DFT results

As measured, HfSiO4 (I41/amd) has a density of 6.97 g/cm³ (hafnon, calculated from X-ray cell, synthetic) and a = 6.572, c = 5.963 Å (zircon-type tetragonal, earlier structure determination). hafnon (HfSiO4) was studied in DFT (PBEsol), where its D_calc equals 7.003 g cm⁻³, its nearest-neighbor distance averaged over all atoms equals 1.710 Å, its c equals 5.961 Å and its average bond length from Hf to its 8 closest atoms equals 2.176 Å.
Within DFT (PBEsol), In5AlAs6 [Pmm2] is found to have an atomic volume of 27.3 Å³/atom.
Experiment gives CrB (Cmcm) a work function of 3.03 eV (298 K). Within revPBE, the (110) surface of tetragonal CrB [I41/amd] (6.1 Å film) (remark: doubtful) is found to have a vacuum work function of 4.86 eV.
A neutral Si-on-Ge antisite (2-fold site) in TaSi3C2Ge2 [Pm] (32-atom cell, from the pure elements) was studied in DFT (PBE), where its formation energy E_f equals 0.16 eV.